Simulation summary

Zr<sub>2</sub>LaKSe<sub>6</sub> (P4/mmm), at p = 6 GPa
functional: PBEsol
a: 5.022 Å
cell parameter along the c axis: 10.10 Å
density: 5.438 g/cc
average nearest-neighbor distance: 2.709 Å
minimum first-shell distance around K: 3.551 Å
largest K–ligand distance in the first coordination shell: 3.828 Å

Rh<sub>6</sub>ScC<sub>2</sub>Se<sub>2</sub> (Pm), (010) biaxial strain, ε = +2%
functional: PBEsol
a: 7.274 Å
lattice parameter b: 3.117 Å
cell parameter along the c axis: 7.321 Å
density: 8.992 g/cc
average nearest-neighbor distance: 2.133 Å
minimum first-shell distance around Sc: 2.440 Å

CuAu-type In<sub>0.5</sub>Ga<sub>0.5</sub>P
functional: PBE
a: 4.046 Å
cell parameter along the c axis: 5.769 Å
density: 4.334 g/cc
average nearest-neighbor distance: 2.452 Å

Mo5RuAl2 (P-4m2), +1.6% biaxial strain in the (110) plane
functional: PBEsol
a: 4.901 Å
cell parameter along the c axis: 4.995 Å
density: 8.790 g/cc
average nearest-neighbor distance: 2.523 Å
minimum first-shell distance around Al: 2.717 Å
largest Al–ligand distance in the first coordination shell: 2.797 Å

ordered Ta<sub>0.5</sub>Nb<sub>0.5</sub>WS<sub>2</sub>Se<sub>2</sub> (P-6m2), (0001) biaxial strain, ε = +0.8%
functional: PBE+D3(BJ)
a: 3.317 Å
cell parameter along the c axis: 24.60 Å
density: 7.692 g/cc
average nearest-neighbor distance: 2.506 Å
minimum first-shell distance around Se: 2.540 Å
largest Se–ligand distance in the first coordination shell: 2.542 Å

ZnCd<sub>2</sub>Pd (Pmm2)
functional: PBEsol
a: 3.007 Å
lattice parameter b: 4.530 Å
cell parameter along the c axis: 4.917 Å
density: 9.834 g/cc
average nearest-neighbor distance: 2.769 Å

BiOF (R-3m), (0001) biaxial strain, ε = -1.2%
functional: PBEsol
a: 3.918 Å
cell parameter along the c axis: 20.44 Å
density: 8.945 g/cc
average nearest-neighbor distance: 2.338 Å
minimum first-shell distance around Bi: 2.263 Å
largest Bi–ligand distance in the first coordination shell: 2.806 Å
expt.: unstrained BiOF (zavaritskite, P4/nmm): density 9 g/cm³ (synthetic)

Sr<sub>5</sub>Sb<sub>3</sub>O<sub>12</sub> (P-1), uniaxial strain ∥ [010]: -1.6%
functional: PBE
a: 5.936 Å
lattice parameter b: 5.892 Å
cell parameter along the c axis: 8.419 Å
density: 5.614 g/cc
average nearest-neighbor distance: 2.142 Å
minimum first-shell distance around Sr: 2.378 Å

TiZnSb<sub>2</sub> (R3m)
functional: PBE
a: 4.455 Å
cell parameter along the c axis: 21.14 Å
density: 4.891 g/cc
average nearest-neighbor distance: 2.665 Å

NiCoMoSi<sub>3</sub> (R3m), (0001) biaxial strain, ε = -0.8%
functional: PBEsol
a: 3.748 Å
cell parameter along the c axis: 19.68 Å
density: 6.199 g/cc
average nearest-neighbor distance: 2.320 Å
minimum first-shell distance around Ni: 2.303 Å
largest Ni–ligand distance in the first coordination shell: 2.547 Å

CoBr2, sheet
functional: PBEsol
a: 3.619 Å
average nearest-neighbor distance: 2.528 Å
out-of-plane distance between the outermost atoms: 2.847 Å
minimum first-shell distance around Br: 2.528 Å
largest Br–ligand distance in the first coordination shell: 2.528 Å

In<sub>4</sub>PN<sub>3</sub> (P-43m)
functional: PBE
a: 5.279 Å
density: 6.007 g/cc
average nearest-neighbor distance: 2.263 Å

Mo<sub>2</sub>WN<sub>3</sub> (P6<sub>3</sub>/mmc), (0001) biaxial strain, ε = -0.8%
functional: PBEsol
a: 2.811 Å
cell parameter along the c axis: 17.10 Å
density: 11.86 g/cc
average nearest-neighbor distance: 2.154 Å
minimum first-shell distance around W: 2.156 Å
largest W–ligand distance in the first coordination shell: 2.156 Å

TaNbAsBi (Imm2), at p = 7.5 GPa
functional: PBE
a: 3.625 Å
lattice parameter b: 3.556 Å
cell parameter along the c axis: 12.04 Å
density: 11.94 g/cc
average nearest-neighbor distance: 2.655 Å
average nearest-neighbor distance at the 6-coordinate Bi site: 2.811 Å

WNbS<sub>4</sub> (P-6m2), (0001) biaxial strain, ε = -0.8%
functional: rev-vdW-DF2
a: 3.218 Å
cell parameter along the c axis: 12.26 Å
density: 6.118 g/cc
average nearest-neighbor distance: 2.440 Å
minimum first-shell distance around W: 2.425 Å
largest W–ligand distance in the first coordination shell: 2.425 Å

ordered SnSe<sub>0.5</sub>Te<sub>0.5</sub> (R-3m)
functional: PBEsol
a: 4.325 Å
cell parameter along the c axis: 21.08 Å
density: 6.476 g/cc
average nearest-neighbor distance: 3.020 Å

ordered In<sub>0.125</sub>Al<sub>0.875</sub>N (Cm), uniaxial strain ∥ [100]: -0.8%
functional: PBEsol
a: 20.93 Å
lattice parameter b: 3.163 Å
cell parameter along the c axis: 5.493 Å
density: 3.926 g/cc
average nearest-neighbor distance: 1.897 Å
minimum first-shell distance around In: 2.062 Å

ordered Ni<sub>5</sub>Ga<sub>1.5</sub>Al<sub>1.5</sub> (Pm)
functional: PBE
a: 5.036 Å
lattice parameter b: 3.725 Å
cell parameter along the c axis: 10.07 Å
conventional unit cell angle β: 95.90 deg

PtK<sub>2</sub>C<sub>2</sub> (P-3m1), (0001) biaxial strain, ε = -2%
functional: PBE
a: 5.084 Å
cell parameter along the c axis: 5.231 Å
density: 4.217 g/cc
average nearest-neighbor distance: 2.098 Å
minimum first-shell distance around Pt: 1.978 Å
largest Pt–ligand distance in the first coordination shell: 1.978 Å
expt.: unstrained PtK2C2 (P-3m1): a = 5.123 Å (298 K, neutron powder diffraction)

ordered Sc<sub>0.8</sub>Al<sub>0.1</sub>In<sub>0.1</sub>N (R-3m)
functional: PBE
a: 3.191 Å
cell parameter along the c axis: 77.51 Å
density: 4.674 g/cc
average nearest-neighbor distance: 2.240 Å
minimum first-shell distance around Sc: 2.230 Å
largest Sc–ligand distance in the first coordination shell: 2.262 Å

ordered In<sub>0.6</sub>Al<sub>0.4</sub>As (Cm), (100) biaxial strain, ε = +1.5%
functional: PBE
a: 14.04 Å
lattice parameter b: 4.305 Å
cell parameter along the c axis: 10.54 Å
density: 4.668 g/cc
average nearest-neighbor distance: 2.571 Å
minimum first-shell distance around As: 2.502 Å

NbTaZrN<sub>3</sub> (Amm2)
functional: PBEsol
a: 5.518 Å
lattice parameter b: 3.012 Å
cell parameter along the c axis: 15.66 Å
density: 10.39 g/cc
average nearest-neighbor distance: 2.189 Å
minimum first-shell distance around Zr: 2.240 Å

PbSnGeSi (Pmm2), (001) biaxial strain, ε = -3%
functional: PBEsol
a: 4.213 Å
lattice parameter b: 4.219 Å
cell parameter along the c axis: 19.03 Å
density: 6.285 g/cc
average nearest-neighbor distance: 2.623 Å
minimum first-shell distance around Pb: 2.645 Å

MoW<sub>2</sub>S<sub>5</sub>Se, nanosheet, uniaxial Δa/a<sub>0</sub> = -1%, with a the shortest lattice vector
functional: PBEsol
a: 5.425 Å
lattice parameter b: 9.513 Å
average nearest-neighbor distance: 2.401 Å
out-of-plane distance between the outermost atoms: 3.296 Å
minimum first-shell distance around S: 2.385 Å
largest S–ligand distance in the first coordination shell: 2.401 Å

ordered Cd<sub>0.25</sub>Zn<sub>0.75</sub>S (Pm), (100) biaxial strain, ε = -2.4%
functional: PBEsol
a: 6.455 Å
lattice parameter b: 3.759 Å
cell parameter along the c axis: 6.561 Å
density: 4.556 g/cc
average nearest-neighbor distance: 2.321 Å
minimum first-shell distance around Zn: 2.275 Å

ordered Sc<sub>0.6</sub>In<sub>0.4</sub>N (R-3m), (0001) biaxial strain, ε = -0.8%
functional: PBEsol
a: 3.196 Å
cell parameter along the c axis: 39.34 Å
density: 6.220 g/cc
average nearest-neighbor distance: 2.253 Å
minimum first-shell distance around In: 2.297 Å
largest In–ligand distance in the first coordination shell: 2.300 Å

WZrLi<sub>2</sub>O<sub>6</sub> (R3), (0001) biaxial strain, ε = -4.5%
functional: PBE
a: 4.988 Å
cell parameter along the c axis: 14.46 Å
density: 6.156 g/cc
average nearest-neighbor distance: 1.916 Å
minimum first-shell distance around Li: 1.927 Å
largest Li–ligand distance in the first coordination shell: 2.253 Å

α-Si3N4 (P31c), +0.5% biaxial strain in the (11-20) plane
functional: PBEsol
a: 7.794 Å
cell parameter along the c axis: 5.662 Å
density: 3.142 g/cc
average nearest-neighbor distance: 1.735 Å
minimum first-shell distance around N: 1.729 Å
largest N–ligand distance in the first coordination shell: 1.758 Å
expt.: unstrained Si3N4 (hexagonal, P31c): a = 7.748, c = 5.618 Å (298 K, hexagonal form with the longer c axis); unstrained Si3N4 (α, P31c): density 3.2 g/cm³ (300 K)

NbAlO<sub>4</sub> (P-42<sub>1</sub>m)
functional: PBEsol
a: 4.702 Å
cell parameter along the c axis: 5.722 Å
density: 4.827 g/cc
average nearest-neighbor distance: 1.885 Å

NiPdFe<sub>2</sub>B<sub>2</sub> (Cm)
functional: PBEsol
a: 7.264 Å
lattice parameter b: 4.343 Å
cell parameter along the c axis: 7.206 Å
density: 8.719 g/cc
average nearest-neighbor distance: 2.109 Å
conventional unit cell angle β: 90.16 deg

monoclinic ZrO<sub>2</sub> (P2<sub>1</sub>/c), (001) biaxial strain, ε = +1%
functional: PBEsol
a: 5.179 Å
lattice parameter b: 5.265 Å
cell parameter along the c axis: 5.253 Å
density: 5.802 g/cc
average nearest-neighbor distance: 2.099 Å
minimum first-shell distance around O: 2.068 Å
expt.: ZrO2 (monoclinic (baddeleyite), P21/c): a = 5.145, b = 5.208 Å (on the paper's own axes); unstrained ZrO2 (monoclinic, P21/c): density 5.83 g/cm³ (theoretical density)

SnNbCa<sub>2</sub>O<sub>6</sub> (I4/m)
functional: r2SCAN
a: 5.610 Å
cell parameter along the c axis: 8.086 Å
density: 5.061 g/cc
average nearest-neighbor distance: 2.112 Å
minimum first-shell distance around Nb: 1.969 Å
largest Nb–ligand distance in the first coordination shell: 2.059 Å